Cs3O4F (I4/mmm) was studied in MS-B86bl, where its cell volume per atom equals 28 Å3/atom.
Zr6Cr3Ir2Au (Cmmm, no. 65) was studied in DFT-r2SCAN, where its cell volume per atom equals 18 Å3/atom.
barium diselenide (C2/m, no. 12) was studied in DFT-r2SCAN, where its cell volume per atom equals 32 Å3/atom. In the lab, BaSe2 (C2/c) shows a volume of 33.10 Å³/atom (diffraction).
Within PET-OMat-S (machine-learned potential), Zr2Ir3Cd2 (R-3m, no. 166) (+1.2% uniaxial strain along [1-100]) is found to have a cell volume per atom of 19 Å3/atom.